Simulation summary

Q: What does DFT (r2SCAN) give for monoclinic Ga4O8Si (C2/m) (+4.5% biaxial strain in the (001) plane)?
A: The elastic strain energy is 45.64 meV/atom and the mean in-plane normal stress in the tension-positive convention is 14.88 GPa.

Task: estimate the r²SCAN+rVV10 result for orthorhombic CuI2Li4N (Immm).
Answer: volume per atom 19.6 Å3/atom

Q: What does PBEsol+DMFT give for tetragonal Ru2SbTa (P4/mmm)?
A: The maximum PM-phase persistent d-shell moment is 0.101 Bohr magnetons, the largest instantaneous d-shell moment m_inst is 1.482 Bohr magnetons and the quasiparticle mass enhancement is 1.093.

Q: What does SCAN+rVV10 give for tetragonal C3NbVW (I4mm) (+0.5% uniaxial strain along [100])?
A: The near-Fermi-level density of states (DOS, window half-width ≈ 0.2 eV) is 0.453 states/eV per atom.

Task: estimate the PET-MAD-S 1.6 (machine-learned potential) result for Mg2CuSn (P4/mmm).
Answer: elastic stiffness constant C44 23.30 GPa, polycrystalline Poisson's ratio ν (Hill average) 0.331, polycrystalline longitudinal elastic wave velocity vl 4.116 km s⁻¹, polycrystalline transverse sound velocity 2.067 km s⁻¹ and ΘD (elastic) 258.5 K

Q: What does PBEsol+DMFT give for trigonal OTi6 (P-31m)?
A: The maximum PM-phase persistent d-shell moment is 0.138 Bohr magnetons, the largest instantaneous d-shell moment m_inst is 1.650 Bohr magnetons and the quasiparticle mass enhancement is 1.252.

Task: estimate the DFT-PBEsol result for rhombohedral Al2PSb (R3m) (at 1 GPa).
Answer: calculated bandgap 0.23 eV

Q: What does DFT-PBEsol give for rhombohedral BaO3Si (R-3m)?
A: The lowest q = 0 optical phonon frequency ν_opt (minus sign if imaginary) is 105.3 cm⁻¹, the direction-averaged optical dielectric constant is 3.980, the direction-averaged n(0) is 1.995 and the refractive index difference ne − no is -0.020.
As measured, BaO3Si (P212121) has a refractive index of 1.67.

Q: What does PET-OMat-S (machine-learned potential) give for monoclinic Al2AsGa2PSb2 (C2)?
A: The E_form is -0.28 eV per atom.

Q: What does DFT-PBEsol give for tetragonal Ga2Se2Te (I4_1md)?
A: The volume per atom is 28.2 Å3/atom.
As measured, it has a volume of 28.26 Å³/atom (diffraction).

Task: estimate the HISS result for orthorhombic As3SSc4 (Cmmm) (-2% biaxial strain in the (001) plane).
Answer: volume per atom 19.1 Å3/atom

Task: estimate the DFT (r2SCAN) result for AgZnPO4 (I-4) (-0.8% biaxial strain in the (001) plane).
Answer: elastic strain energy 0.297 meV/atom and mean in-plane normal stress in the tension-positive convention -0.415 GPa

Task: estimate the GFN1-xTB (tight binding) result for laitakarite (Bi4SSe2) (at 3 GPa) (remark: without LO-TO splitting).
Answer: top zone-centre optical mode 292 cm⁻¹

Q: What does r²SCAN+rVV10 give for tetragonal CaPd2Y (P4/mmm)?
A: The near-Fermi-level density of states (DOS, window half-width ≈ 0.2 eV) is 0.463 states/eV per atom and the average vF is 6.295 10⁵ m/s.

Q: What does DD-PBE0 give for orthorhombic Cd3MgS3Te (Pmn2_1)?
A: The calculated direct band gap is 2.579 eV.

Q: What does PET-OMAD-S (machine-learned potential) give for hexagonal Cd3Cu2Zr3 (P-62m) (remark: doubtful: it relaxed to a cell whose proportions differ from the given one's by over 8%; without LO-TO splitting)?
A: The top zone-centre optical mode is 209 cm⁻¹.

Task: estimate the PET-OMat-S (machine-learned potential) result for In4Al3As2Bi5 (R3m).
Answer: elastic stiffness constant C44 16.05 GPa, polycrystalline Poisson's ratio ν (Hill average) 0.296, polycrystalline longitudinal elastic wave velocity vl 3.157 km s⁻¹, polycrystalline transverse sound velocity 1.698 km s⁻¹ and ΘD (elastic) 173.9 K

Q: What does hybrid DFT (HSE06) give for tetragonal O4SbY (I4_1/amd)?
A: The calculated direct band gap is 4.411 eV.

Task: estimate the DFT-PBEsol result for cubic AlGaNi2 (Fm-3m).
Answer: volume per atom 11.8 Å3/atom

Q: What does hybrid DFT (HSE06) give for CdZnSe2 (Pmc21)?
A: The mass per unit volume is 5.371 g cm⁻³, the average nearest-neighbor distance is 2.517 Å, the cell parameter a is 4.165 Å, the cell parameter along the b axis is 7.275 Å, the length of lattice vector c is 6.852 Å and the average Cd-site bond length (4 nearest neighbors) is 2.650 Å.

Q: What does DFT-PBEsol give for cubic Ag4BiCu4Sb3 (P-43m)?
A: The near-Fermi-level density of states (DOS, window half-width ≈ 0.4 eV) is 0.359 states/eV per atom, the maximum phonon frequency at Γ (simulation cell) is 192.7 cm⁻¹ and the ΔE_mix vs. F-43m AgCuSb and F-43m AgCuBi is 0.303 meV/atom.

Task: estimate the vdW-DF3-opt2 result for CaMg7O8 (P3m1).
Answer: effective mass of electrons 0.35 m₀

Task: estimate the vdW-DF-cx result for monoclinic Ga2O3 (+1.5% biaxial strain in the (010) plane).
Answer: volume per atom 11.0 Å3/atom
As measured, unstrained Ga2O3 (C2/m) has a volume of 10.44 Å³/atom (273 K, diffraction).

Task: estimate the SevenNet-0+D3(BJ) (machine-learned potential) result for monoclinic Ba2CCl2N2 (C2/m).
Answer: volume per atom 24.7 Å3/atom